Simulation summary

We ran GFN1-xTB (tight binding) on GaAlAs2 (space group C222) and found that its volume per atom is 23 Å³ per atom.

When ordered AlAs0.5Sb0.5 (space group R3m) ((10-10) in-plane biaxial strain of +2.4%) is calculated with DFT (LDA), the volume per atom is 26 Å³ per atom.

When scandium aluminate (space group R32) (R3 atomic arrangement with 43% mixed pairs) is calculated with rigid-ion Morse (force field), the volume per atom is 10 Å³ per atom. When ScAlO3 (Pnma) is measured, the volume is 9.30 Å³/atom (293 K, diffraction).

We ran DFT-PBE on Cu3Au-type Mg3In and found that its volume per atom is 23 Å³ per atom.

When cubic barium zirconate (input structure: Amm2 (No. 38)) is calculated with SevenNet-0 (machine-learned potential), the volume per atom is 15 Å³ per atom. Experimentally, it has a volume of 14.73 Å³/atom (diffraction).

When rock-salt yttrium monoselenide is calculated with DFT (LDA), the volume per atom is 22 Å³ per atom. Experimentally, YSe (Fm-3m) has a volume of 23.76 Å³/atom (diffraction).

When B1 aluminum nitride ((111) in-plane biaxial strain of -1%) is calculated with MEAM (force field), the volume per atom is 8 Å³ per atom. In the lab, unstrained AlN (P63mc) shows a volume of 10.43 Å³/atom (diffraction).

We ran DFT-PBEsol on ordered Hf0.5Ti0.5MoSi2 (space group Pm) and found that its volume per atom is 15 Å³ per atom.

We ran DFT-r2SCAN on ordered GeSe0.5Te0.5 (space group Cm) (Cm atomic arrangement with 39% mixed pairs) and found that its volume per atom is 26 Å³ per atom.

We ran DFT (LDA) on ordered InSe0.5S0.5 (space group P3m1) and found that its volume per atom is 27 Å³ per atom.

We ran WC on PbCdSSe (space group R3m) and found that its volume per atom is 31 Å³ per atom.

We ran CHGNet 0.3.0 (machine-learned potential) on La2FeAlO6 (space group P4/mmm) (P = 12 GPa) and found that its volume per atom is 11 Å³ per atom.

When Hf2Nb3N5 (space group I4/mmm) is calculated with DFT-PBEsol, the volume per atom is 11 Å³ per atom.

When SrPbHf2O6 (space group P4/mmm) is calculated with DFT-r2SCAN, the volume per atom is 14 Å³ per atom.

When fluorite-type purple plague is calculated with PBE+D3(BJ), the volume per atom is 18 Å³ per atom. As measured, AuAl2 (Fm-3m) has a volume of 18.00 Å³/atom (diffraction).

When Al2NP (space group R3m) (+2.4% biaxial strain in the (0001) plane) is calculated with DFT-PBEsol, the volume per atom is 15 Å³ per atom.

We ran DFT-PBEsol on ordered Sn0.5Ge0.5O2 (space group R-3m) and found that its volume per atom is 25 Å³ per atom.

We ran rev-vdW-DF2 on HfZr3O8 (space group P-4m2) (-0.8% biaxial strain in the (001) plane) and found that its volume per atom is 11 Å³ per atom.

When InAl3N4 (space group P3m1) (at 4 GPa) is calculated with DFT-PBEsol, the volume per atom is 11 Å³ per atom.

We ran DFT-r2SCAN on Pd2AuBi (space group Fm-3m) and found that its volume per atom is 18 Å³ per atom.

When Ba2BiTaO6 (space group P4/mmm) is calculated with DFT-r2SCAN, the volume per atom is 16 Å³ per atom.

We ran DFT-PBE on WReO6 (space group P4/mmm) (P = 9 GPa) and found that its volume per atom is 13 Å³ per atom.

When ordered HfS0.5Se1.5 (space group P3m1) ((0001) in-plane biaxial strain of -1.5%) is calculated with MACE-MPA-0+D3(BJ) (machine-learned potential), the volume per atom is 23 Å³ per atom.

When ZrSn3Se8 (space group R-3m) is calculated with PET-OMat-S (machine-learned potential), the volume per atom is 28 Å³ per atom.